[PET-OMat-S (machine-learned potential)] rhombohedral intermetallic CsGa7 [R-3m, rhombohedral], +2% [0001] uniaxial strain: volume = 24.3 A^3/atom [experiment: unstrained CsGa7 (R-3m): volume = 22.97 Å³/atom (diffraction)]
[DFT-PBEsol] BaCo2Bi2O [P4/mmm]: volume = 21.5 A^3/atom
[DFT-PBEsol] trigonal magnesium cadmium zinc oxide MgCdZn2O4 [P3m1, trigonal], P3m1-type order, 20% pairs of dissimilar atoms: volume = 12.9 A^3/atom
[SevenNet-0 (machine-learned potential)] Ge2Sb2Te5 [Cm], -2.4% uniaxial strain along [010]: volume = 31.9 A^3/atom